Simulation summary

HSE06@PBE run on ordered Mg0.5Cd0.5I1.5Cl0.5, 2D sheet finished: computed E_gap = 3.05 eV
r²SCAN+D3(BJ) run on S1 Se1 Sn1 (space group P-3m1), neutral Se-on-S antisite (Se(S)), simulation box of 24 atoms finished: computed largest E_g near the Fermi energy = 1.204 eV, computed energy gap between occupied and unoccupied states = 1.204 eV [lab value: S1 Se1 Sn1 (alloy, P-3m1): band gap 1.59 eV (nanostructure, diffuse reflectance)]
DFT-PBEsol run on B1 Be2 F2 K1 O3 (space group R32) finished: computed largest E_g near the Fermi energy = 6.143 eV, computed energy gap between occupied and unoccupied states = 6.143 eV [lab value: optical gap 9.7 eV (7 K, lowest)]
DFT-PBE run on ordered InP0.25As0.75 (space group I-42m), neutral As vacancy (V(As)) (site 2 of 2), simulation box of 32 atoms finished: avg. 1NN radial relaxation around the defect (+ outward, − inward) = -0.071 angstrom, largest host-atom relaxation distance = 0.563 angstrom
MACE-MPA-0+D3(BJ) (machine-learned potential) run on ordered W0.5Mo0.5S2 (space group Pm), 2D sheet, 2L finished: energy of cleavage = 0.51 J/m²
DFT (LDA) run on cubic Nb3Sn (remark: doubtful) finished: DOS near E_F (about ±0.4 eV) = 1.104 states/eV per atom
DFT-HSE06 run on VCrBr3Cl3, sheet finished: computed E_gap = 2.68 eV
AM05 run on As2 B3 Sb1 (space group P3m1), neutral As vacancy (V(As)) (site 1 of 2), 24-atom supercell, referenced to the pure elements (remark: doubtful: it includes the strain energy of another functional's geometry) finished: defect formation energy = 4.58 eV
DFT-r2SCAN run on laurite (RuS2), neutral S vacancy (V(S)), Ru-rich limit, 24-atom supercell finished: defect formation energy = 2.63 eV
DFT (LDA) run on Br3 P1 Sc2 (space group P4/mmm) finished: DOS near E_F (about ±0.4 eV) = 0.334 states/eV per atom
DFT-r2SCAN run on Si6 Ti2 W1 (space group C222) finished: DOS near E_F (about ±0.2 eV) = 0.261 states/eV per atom
DFT (LDA) run on In2GaP3 (space group Cmc21) finished: m_e* = 0.07 m_e
HSE06@PBE run on Hf3ZrSSe7 (space group Cm) finished: computed direct band gap = 0.991 eV
r²SCAN+rVV10 run on ordered Mg0.75Cd0.25O (space group Pm-3m) (remark: doubtful: it includes the strain energy of another functional's geometry) finished: formation energy referenced to the Fm-3m phases of MgO and CdO = 154.4 meV atom⁻¹
r²SCAN+D3(BJ)-ATM run on ordered Ga0.5Al0.5N (space group Cm), neutral Ga-on-Al antisite (Ga(Al)) (site 3 of 3), 48-atom supercell, referenced to the pure elements finished: defect formation energy = 1.96 eV
DFT-PBEsol run on CdO (space group Imm2), neutral Cu interstitial, under -1% of biaxial strain in the (110) plane, 32-atom cell finished: largest host-atom relaxation distance = 0.913 angstrom
DFT-r2SCAN run on Ga2 La1 Ni1 (100) (space group Cmmm), 10.7 Å thick layer (remark: doubtful: it includes the strain energy of another functional's geometry) finished: surface energy σ = 1.32 J/m²
r²SCAN+SOC run on TiHfCN (space group R3m) finished: DOS near E_F (about ±0.2 eV) = 0.297 states/eV per atom, mean Fermi speed = 6.668 10⁵ m/s
DFT-PBEsol run on ordered TiGa0.75Al0.25 (space group Pmmm), Pb replacing Ga (Pb(Ga)) (site 1 of 3), 1 out of 12 finished: lattice parameter a = 2.795 angstrom, unit cell dimension b = 5.580 angstrom, lattice parameter c = 7.978 angstrom, mean dopant-site bond length (CN = 12) = 2.875 angstrom, volume change per atom = 1.996 %
DFT-PBE run on Al2Cu (space group P-3m1) finished: DOS near E_F (about ±0.4 eV) = 0.271 states/eV per atom
PBE0@PBE run on N2 Si1 Zn1 (11-20) (space group P3m1), 6.1 Å thick layer finished: ionization potential = 6.78 eV
DFT-r2SCAN run on B1 C5 Hf3 Ta3 (space group P1), O replacing C (O(C)) (site 1 of 5), 1 out of 15 (remark: doubtful: it includes the strain energy of another functional's geometry) finished: substitutional energy = -2.86 eV
DFT-r2SCAN run on PdNiGe (space group Pmn21), (100) surface, 7.8 Å film (remark: doubtful: it includes the strain energy of another functional's geometry) finished: surface energy σ = 1.40 J/m²
DFT-PBEsol run on B4 N1 P3 (space group P63mc) finished: m_e* = 0.39 m_e
vdW-DF run on CoAl2O4 (space group Fd-3m), Au substituting for Co, 1 in 4 (remark: doubtful: it includes the strain energy of another functional's geometry) finished: substitutional energy = 3.77 eV
DFT-PBE run on ordered Mg0.2Cd0.4Zn0.4Te0.1S0.9 (space group R3m), middle dopant pair (remark: doubtful: the cells may differ in a second way, such as a distortion that only some of them made, so their differences needn't come from the stated change) finished: defect–defect interaction energy (negative if attractive) = -0.970 eV
MACE-MPA-0 (machine-learned potential) run on Ti3W3C5 (space group Cm), Hf substituting for Ti (site 1 of 2), 1 in 9 finished: substitutional energy = 0.05 eV
DFT-PBEsol run on Al1 Ga9 In2 N12 (space group Cm) finished: mass density = 6.110 g/cm3, mean distance to the closest neighbouring atom = 1.946 angstrom, lattice parameter a = 11.92 angstrom, unit cell dimension b = 9.703 angstrom, lattice parameter c = 5.599 angstrom, conventional unit-cell parameter β = 118.0 deg
PET-MAD-S 1.6+D3(BJ) (machine-learned potential) run on Na3Li3Cl4I2 (space group P2/m), (110) surface, 6.9 Å film finished: surface energy σ = 0.29 J/m²
TPSS run on ordered In0.4Ga0.4Al0.2Sb0.2As0.8 (space group Cm) (remark: doubtful: it includes the strain energy of another functional's geometry) finished: formation enthalpy = -0.25 eV/atom
DFT-PBE run on Al5 Ni3 (space group C2/m), Ga replacing Al (Ga(Al)) (next to 7 Al and 5 Ni), 1 out of 20 finished: DOS near E_F (about ±0.4 eV) = 0.410 states/eV per atom
WC run on In3PAsSb (space group Cm) (remark: doubtful: it includes the strain energy of another functional's geometry) finished: formation enthalpy = -0.14 eV/atom